First-principles data

Task: estimate the GGA-PBE result for Al2IrPt [P4/mmm, no. 123] (+1% isotropic strain within the (001) plane) (remark: without LO-TO splitting).
Answer: highest phonon wavenumber at q = 0 (without LO–TO splitting) 380 cm-1

Task: estimate the vdW-DF-C09 result for ordered ZnS0.5Se0.5 [Cm, no. 8].
Answer: formation energy from the elements -0.7 eV atom⁻¹

Task: estimate the LDA result for CoFeNiPt [P2/m, no. 10].
Answer: volume 12 Å^3/atom

Task: estimate the GGA-PBEsol result for N2NbV [Imm2, no. 44].
Answer: volume 10 Å^3/atom

Task: estimate the GGA-PBEsol result for ordered Rb0.4K0.6Cl [C2/m, no. 12] (+2% isotropic strain within the (001) plane) (remark: doubtful).
Answer: directionally averaged hole effective mass (harmonic mean) 1.383 mₑ

Q: What does PBE0@PBE give for Li2TeO3 [Cc] (+0.5% biaxial strain in the (100) plane)?
A: The calculated band gap is 4.5 eV.

Q: What does GGA-PBEsol give for Pb5SSe2Te2 [Imm2]?
A: The formation energy from the elements is -0.4 eV atom⁻¹.

Q: What does PBE+D3 give for Ge2MgN4Pb [Cm, no. 8] (pressurized to 5 GPa)?
A: The volume is 14 Å^3/atom.

Q: What does SevenNet-l3i5 (machine-learned potential) give for Ru3Ni [Immm] (remark: doubtful: it relaxed to a cell whose proportions differ from the given one's by over 8%)?
A: The volume is 13 Å^3/atom.

Q: What does vdW-DF-cx give for NbPt2S6 [C2/m, no. 12]?
A: The N(E) within ~0.2 eV of EF is 0.572 states/eV per atom.

Task: estimate the GGA-PBE result for CdMnS2 [C2/m] (+3% biaxial strain in the (001) plane, other dimensions held).
Answer: maximum local spin moment 4.288 μ_B, total energy per atom referenced to zero strain 16.51 meV/atom and mean in-plane normal stress in the tension-positive convention 4.438 GPa

Q: What does PET-OMat-S (machine-learned potential) give for ordered AlP0.6As0.4 [R3m, no. 160] (remark: without LO-TO splitting)?
A: The highest phonon wavenumber at q = 0 (without LO–TO splitting) is 455 cm-1.

Task: estimate the PBE0 result for 2H-gallium(III) antimonide (+0.5% isotropic strain within the (0001) plane).
Answer: calculated smallest valence-to-conduction band gap at the same k-point 1.346 eV
When GaSb (P63mc) is measured, the band gap is 0.84 eV (nanostructure, monochromated valence EELS onset).

Q: What does PBE+D3(BJ) give for O4Sn3Zn [Pmm2, no. 25] (pressurized to 4.5 GPa)?
A: The volume is 15 Å^3/atom.

Task: estimate the PET-OMAD-S (machine-learned potential) result for MoN2Nb [P63/mmc, no. 194].
Answer: bulk modulus K 318 GPa

Q: What does PBE+U give for ordered Na0.75Li0.25Mn2O4 [Pm, no. 6]?
A: The formation energy from the elements is -2.0 eV atom⁻¹.

Task: estimate the PBE+U result for AlB6Mn3O15 [R3, no. 146].
Answer: length of lattice vector a 12.47 Å and c-axis length 6.484 Å

Task: estimate the SCAN result for Sb4Zn [P21/c, no. 14] (remark: doubtful).
Answer: N(E) within ~0.2 eV of EF 0.113 states/eV per atom

Task: estimate the MACE-MPA-0 (machine-learned potential) result for rock salt vanadium(IV) carbide [Fm-3m, no. 225].
Answer: arithmetic mean of the Voigt and Reuss shear moduli 197.2 GPa, VRH Young's modulus 498.3 GPa, elastic stiffness constant C11 716.0 GPa, elastic stiffness constant C12 169.3 GPa, elastic stiffness constant C44 158.1 GPa and isotropic Poisson ratio (VRH) 0.264
In experiments on it, the shear modulus is 159 GPa, the Young's modulus is 420 GPa and the Poisson's ratio is 0.22 (298 K).

Q: What does PET-MAD-S 1.6 (machine-learned potential) give for GeMoSi3V [Amm2, no. 38]?
A: The volume is 13 Å^3/atom.

Q: What does r2SCAN+rVV10 give for InScSe3 [P63/mmc, no. 194]?
A: The directionally averaged hole effective mass (harmonic mean) is 0.149 mₑ.

Q: What does GGA-PBEsol give for CoRu [R-3m, no. 166] ([11-20], [1-100] shear strain component = +5.4%) (remark: not the ground state)?
A: The N(E) within ~0.2 eV of EF is 1.375 states/eV per atom, the average band velocity magnitude at EF is 4.054 10⁵ m/s, the spin polarization near the Fermi level is -8.37 %, the maximum local spin moment is 0.909 μ_B, the total energy per atom referenced to zero strain is 19.31 meV/atom and the shear stress σs is 9.484 GPa.

Task: estimate the AM05 result for CoCu2Pd3Sn6 [P-3m1, no. 164] (uniaxial [0001] strain of -3%) (remark: doubtful: the average over energy may be far from the value at the Fermi level itself, and can even change the other way).
Answer: N(E) within ~0.4 eV of EF 0.495 states/eV per atom

Q: What does GGA-PBEsol give for rh-diindium trioxide (-1% isotropic strain within the (0001) plane)?
A: The calculated band gap is 0.9 eV.
Experimentally, unstrained In2O3 (rhombohedral (corundum-type), from the matched diffraction card and hexagonal indexing, R-3c) has an optical gap of 3.08 eV (powder, UV-visible absorption).